Simulation summary

Formula, Symmetry, System, Method, Result, observed
alpha-GeSe, Pnma, "sheet, 3 layers", DFT (LDA), energy of cleavage 0.47 J/m^2, -
Ti₂Pt₂GeSi, R3m, -, DFT-r2SCAN, unit cell dimension a 4.175 Å; length of lattice vector c 20.48 Å, -
Pt₂Cu₂Te₃S, I4/mmm, -, SevenNet-l3i5 (machine-learned potential), mean atomic volume 19.9 A^3/atom, -
tetragonal hafnium dioxide, -, "(100) face, slab thickness = 3.5 Å", MS2, EA 1.96 eV, HfO2 (phase not stated): electron affinity = 2.7 eV
Sc₃Al₂InN₆, Cm, -, DFT-PBEsol, formation enthalpy -1.33 eV/atom, -
GaInO3, Cm, -, DFT-PBEsol, mean atomic volume 12.0 A^3/atom, GaInO3 (P63/mmc): volume = 11.42 Å³/atom (diffraction)
BaSr₂Nb₃O₉, P-3m1, -, PW91, density of states within about 0.4 eV of the Fermi energy 0.240 states/eV per atom, -
SnSi3Ge4, Pm, "neutral Ge vacancy (next to 3 Ge and 1 Si), 32-atom cell", GFN1-xTB (tight binding), calculated E_LUMO − E_HOMO 0.000 eV, -